Task: estimate the r²SCAN with independent particles and HSE06's gap result for Ag1 Lu1 S2 in Pnma, #62.
Answer: ε_∞ (IPA) 6.28, Abbe coefficient 13.5, difference in optical absorption threshold between polarizations 0.36 eV, maximum theoretical power conversion efficiency (PCE) of a solar absorber layer 500 nm thick 2.7 % and optical absorption coefficient α at 589 nm 0.00 per μm

Task: estimate the r²SCAN+rVV10 result for In10Pb3Te3 in P4/mmm.
Answer: current spin polarization P (majority minus minority) 0.0 %, root-mean-square Fermi speed ⟨v_F²⟩^(1/2) 9.76 10⁵ m/s, ω_p,min over all directions 2.25 eV, electron mean free path–resistivity product λρ_0 19.3 10⁻¹⁶ Ω m², ρλ figure of merit along the optimum axis 14.2 10⁻¹⁶ Ω m² and ρλ along the worst axis 69.6 10⁻¹⁶ Ω m²

Task: estimate the r²SCAN result for Ge1 Nb1 Ta6 in I2_12_12_1, #24.
Answer: net magnetization 0.0 μ_B/atom

Q: What does Boltzmann equation in r²SCAN give for zinc blende beryllium sulfide?
A: The relative coherence contribution to the lattice thermal conductivity at 300 K (BTE, r2SCAN) is 0.0 %, the r2SCAN direction-averaged lattice thermal conductivity κ_L at 300 K is 150 W/(m·K), the κ_L anisotropy (max/min) at 300 K from the r²SCAN phonon BTE is 1.00, the lowest directional κ_L at 300 K (r2SCAN, phonon BTE) is 150.10 W/(m·K) and the mean relative spectral width of the phonon modes at 300 K from Boltzmann transport theory at the r²SCAN level is 0.3 %.

Task: estimate the r²SCAN result for Gd1 H6 Mn1 Os1 in F-43m, #216.
Answer: maximum zone-center phonon frequency without the nonanalytic correction 1921 cm^-1, lowest optical phonon frequency 82 cm^-1 and vibrational frequency of hydrogen moving in phase with its own copies 1164 cm^-1

Task: estimate the Boltzmann equation in PET-OMat (on a structure that the potential relaxed and DFT didn't) result for PaNiGa in F-43m (temperature: 300).
Answer: Λ_50 at 300 K (phonon BTE, MLIP) 50.3 nm

Q: What does r²SCAN+rVV10 give for Cl1 In1 Pb2 Se2 in P3m1, #156?
A: The mass density is 6.70 g/cm^3, the energy relative to competing phases is 64 meV per atom and the atomization energy per atom is 3.34 eV atom⁻¹.

Task: estimate the r²SCAN, of the electrons alone, at long wavelengths result for sodium orthoniobate in I-42m, #121.
Answer: optical refractive index 1.596 and refractive index anisotropy (Δn) 0.003

Q: What does r²SCAN+rVV10 give for K3BaSbTe in Pmmn?
A: The fraction of the positive contribution to thermal expansion canceled by modes with negative Grüneisen parameters at 300 K (r2SCAN) is 0.0 % and the adiabatic temperature rise per unit pressure at 300 K from dispersion-corrected r2SCAN is 25.1 K/GPa.

Q: What does r²SCAN give for C3 Ga1 Zr4 in R-3m, #166?
A: The mass density is 6.52 g/cm^3, the atomization energy per atom is 6.99 eV atom⁻¹ and the D(E_F) is 0.202 per eV per atom.

Q: What does a calculation of effective masses (r²SCAN on HSE06's structure, without spin-orbit coupling) give for Al2 O7 Pb4 in P-3m1, #164?
A: The lowest hole effective mass in any crystal direction is 0.47 m_e, the largest principal effective mass of holes is 4.24 m_e, the energy separation between the highest and second-highest valence bands at the VBM k-point is 0.39 eV, the smallest vertical gap to the next band up among states near the conduction band edge is 1.45 eV and the minimum splitting between the top two valence bands near the VBM is 0.31 eV.

Task: estimate the anisotropic Eliashberg theory in PBEsol result for Lu1 Rh2 Zr1 in Fm-3m, #225.
Answer: superconducting transition temperature from anisotropic Eliashberg theory 3.2 K

Task: estimate the r²SCAN result for Al2 S4 Te1 in I4/m, #87.
Answer: ε_∞ 6.50

Task: estimate the HSE06 result for dolomite (calcium magnesium carbonate).
Answer: calculated VBM–CBM gap 7.2 eV

Task: estimate the HSE06 result for TlBiO2 in Pmm2.
Answer: mean atomic volume 22 Å^3/atom

Task: estimate the r²SCAN result for Bi1 C2 Li1 O6 in Pmc2_1, #26.
Answer: mass density 4.61 g/cm^3, energy relative to competing phases 14 meV per atom and atomization energy per atom 5.21 eV atom⁻¹

Task: estimate the r²SCAN result for TiV3C2As2 in P3m1.
Answer: formation enthalpy -0.7 eV atom⁻¹

Task: estimate the r²SCAN result for Cd3 Sc1 in P6_3/mmc, #194.
Answer: bandwidth of hyperbolic dispersion 0.00 eV, chroma √(a*² + b*²) 6, CIE 1976 lightness (L*) 78, a* 1, b* value 6 and minimum plasma frequency over polarization directions 4.45 eV

Task: estimate the r²SCAN+rVV10, from the Fermi surface result for ordered Sr0.5Ca0.5Cu2Ga in R-3m, #166.
Answer: average unscreened plasma frequency 5.83 eV

Task: estimate the r²SCAN result for CdGa2O4 in Cmcm.
Answer: calculated VBM–CBM gap 2.0 eV
In experiments on CdGa2O4 (Fd-3m), the band gap is 3.5 eV (powder, diffuse reflectance).

Task: estimate the HSE06 result for Be1 N2 W1 in P6_3mc, #186.
Answer: calculated VBM–CBM gap 1.9 eV

Task: estimate the r²SCAN result for Hg2 K1 O4 Sc1 in C2/m, #12.
Answer: mode-averaged longitudinal polar-optical phonon energy 55 meV, electronic dielectric constant used for the polaron calculation 4.06 and static dielectric constant used in the polaron calculation 8.9

Q: What does HSE06 give for Cl2 Pd1 S1 in P-1, #2?
A: The calculated VBM–CBM gap is 2.5 eV.

Task: estimate the r²SCAN result for Cu1 Hg1 Se2 in P-4m2, #115.
Answer: net magnetization 0.0 μ_B/atom

Task: estimate the isotropic Eliashberg theory in PBEsol result for Cu2 Yb1 in Imma, #74.
Answer: superconducting T_c within the isotropic approximation to Eliashberg theory 0.0 K

Q: What does r²SCAN+rVV10 give for Bi1 Cd1 Cl1 Se2 in C2/m, #12?
A: The mean atomic volume is 26 Å^3/atom.

Task: estimate the r²SCAN+rVV10 result for Na2 O7 P2 Pd1 in P-1, #2.
Answer: calculated VBM–CBM gap 2.2 eV

Q: What does G₀W₀@r²SCAN give for Ga1 In1 Mg1 Te4 in I-4, #82 (start: r²SCAN)?
A: The lowest direct QP gap from one-shot GW starting from r2SCAN is 1.81 eV and the energy difference between the lowest direct and fundamental quasiparticle gaps (G₀W₀, r²SCAN starting point) is 0.00 eV.

Task: estimate the GW (G₀W₀@r²SCAN) result for LiCaAcN2 in P3m1.
Answer: calculated VBM–CBM gap 2.8 eV

Task: estimate the r²SCAN result for ordered Hf0.5Zr0.5S in P6_3/mmc, #194.
Answer: mass density 7.83 g/cm^3, energy relative to competing phases 328 meV per atom, atomization energy per atom 5.94 eV atom⁻¹ and D(E_F) 0.55 per eV per atom

Q: What does optB86b-vdW give for Ba2 Br1 F2 in P4/nmm, #129?
A: The mean atomic volume is 28 Å^3/atom.

Task: estimate the r²SCAN+rVV10 result for Na3LuF6 in Cm.
Answer: lowest optical phonon frequency at Γ 67 cm^-1 and highest zone-centre phonon wavenumber with the longitudinal-optical (LO) correction 459 cm^-1